ZrGe5N8 [I-4, #82] / r²SCAN / volume: 12.1 Å³/atom
Pt2Pd3Cu [P4/mmm, #123], -0.8% uniaxial strain parallel to [100] / EAM (force field) / volume: 14.3 Å³/atom
AgAlS2 [Ama2, #40] / MS-PBEl / volume: 21.7 Å³/atom [experiment: AgAlS2 (P3m1): volume = 18.14 Å³/atom (diffraction)]
AuAlS2 [P4_2/m, #84] / r2SCAN+D3(BJ) (remark: doubtful: it relaxed to a cell whose proportions differ from the given one's by over 8%) / volume: 25.1 Å³/atom
Cd2HgZn2Te5 [I-4m2, #119] / GGA-PBEsol / volume: 31.7 Å³/atom
Sb8S9 [R-3m], -0.8% uniaxial strain along [1-100] / rev-vdW-DF2 / volume: 25.0 Å³/atom
Ge2S3 [R-3] / r2SCAN+rVV10 / volume: 21.1 Å³/atom
D019 Fe3Ge [P6_3/mmc, #194] / r²SCAN / volume: 12.3 Å³/atom [experiment: volume = 12.21 Å³/atom (diffraction)]